Calculated properties

Tl2NbBr2I4 in I4/mmm, on the lattice of Cs2NbBr2I4 by DFT-PBEsol → density of states N(E) averaged over approximately E_F ± 0.2 eV 0.964 states/eV per atom
WSiC2 in P6_3mc by SCAN → formation energy from the elements 0.34 eV per atom
V2Sr3O8 in C2, biaxially strained by -0.8% in the (001) plane by DFT-PBEsol → V/N 13.7 Å³/atom [lab value: unstrained V2Sr3O8 (R-3m): volume 14.10 Å³/atom (diffraction)]
HfAg3NaTe4 in P-43m by DFT-PBEsol → lowest optical phonon frequency at Γ (imaginary shown as negative) 35.33 cm⁻¹
FeO in P63/mmc, spins parallel by PBEsol+SOC → total magnetic moment per atom 2.00 μB per atom
MgBe2Zn2S5 in R3m, -3% biaxial strain in the (10-10) plane by SevenNet-l3i5 (machine-learned potential) → energy relative to the unstrained structure 14.52 meV per atom, mean in-plane normal stress in the tension-positive convention -4.261 GPa
IrMo4Ti5 in P4/mmm by MACE-MPA-0 (machine-learned potential) → lowest optical phonon frequency at Γ (imaginary shown as negative) 30.66 cm⁻¹
CS2 in P4_2/mnm by HSE06+D3 → calculated band-gap energy 4.06 eV
SnS in P-6m2 by DFT-PBEsol → θ_D from the mean sound velocity 198.8 K [lab value: SnS (orthorhombic, Pnma): Debye temperature 270 K (80 K)]
Mn2GeI6 in C2/m by PBEsol+DMFT → maximum long-time d-shell magnetic moment in the paramagnetic phase 4.876 Bohr magnetons, largest instantaneous d-shell moment m_inst 4.889 Bohr magnetons
SnH2F2 in C2/c by HSE06+D3(BJ) → calculated direct band gap 6.764 eV
ordered PbMg0.5Zn0.5Te2 in Pm by WC → m_e* 0.49 m0
Mn2CoSc3 in P4/mmm by PET-OMat-S (machine-learned potential) → lowest optical phonon frequency at Γ (imaginary shown as negative) 102.6 cm⁻¹
NiTiGe4 in F222 by vdW-DF (remark: doubtful: it includes the strain energy of another functional's geometry) → formation energy from the elements 0.09 eV per atom
Al2STe2 in Imm2 by DD-r2SCANH → calculated band-gap energy 3.62 eV
Mg2Si2SbPAs2 in C2 by DFT-PBEsol → m_e* 0.27 m0
ordered NaZnAs0.5P0.5 in P-4m2 by optB88-vdW → K_0 55 GPa
HfFe2O in Cmmm, spins parallel by DFT-PBEsol → a-axis lattice constant 4.260 Å, lattice constant b 7.655 Å, c-axis lattice parameter 3.072 Å, crystal density 10.15 g/cm^3, avg. NN distance r_NN 2.092 Å
PdNb2 in Fmmm by PET-OMat-S (machine-learned potential) → K_0 170 GPa
VTi2ZrC4 in C2/m by GFN1-xTB (tight binding) → K_0 246 GPa
MoPbF6 in R-3m by PBEsol+SOC → highest spin magnetic moment among all atomic sites 1.663 Bohr magnetons, largest single-atom μ_orb (magnitude) 0.376 Bohr magnetons
CaCu6Ge2 in P4/mmm by PET-OMAD-S (machine-learned potential) → V/N 14.5 Å³/atom
Mg3Hg4Se2Te5 in R3m, at 6 GPa by DFT-HSE06 → dilatation ΔV/V -10.75 %
ordered Mg0.5Hg0.5SnO3 in R3 by DD-RSH-CAM → calculated direct band gap 3.663 eV
TaInO4 in P2_12_12 by MACE-MPA-0 (machine-learned potential) → configurational energy (P2/c ordering taken as zero) 67.72 meV per atom
Mn3FeCo2Ni6 in Pmm2 by DFT-PBEsol → V/N 10.7 Å³/atom
C6H10Cl4N4Pt in P-1 by r2SCAN+rVV10 (remark: doubtful) → hole effective mass (harmonic mean over directions) 4.431 m0
CB4Cl6O in R3m, pressurized to 1.5 GPa by MACE-MPA-0+D3(BJ) (machine-learned potential) (remark: without LO-TO splitting) → highest optical phonon frequency at Γ 2139 cm⁻¹
Co6MnTi in P4/mmm by MACE-MPA-0 (machine-learned potential) → G_VRH 76.87 GPa, E_VRH 197.3 GPa, elastic modulus C11 203.9 GPa, elastic modulus C12 115.8 GPa, elastic modulus C13 132.6 GPa, elastic modulus C33 198.1 GPa
Bi2SnIn9 in P4/mmm, biaxially strained by +0.5% in the (001) plane by PET-MAD-S 1.6 (machine-learned potential) → V/N 27.3 Å³/atom
TiMg2S4 in P-3m1 by DFT-r2SCAN → crystal density 2.550 g/cm^3, avg. NN distance r_NN 2.356 Å, a-axis lattice constant 7.436 Å, c-axis lattice parameter 6.111 Å, average of the 4 shortest interatomic distances from the Ti site 2.269 Å
Ir4Au5 in I4/mmm by DFT-r2SCAN → V/N 16.3 Å³/atom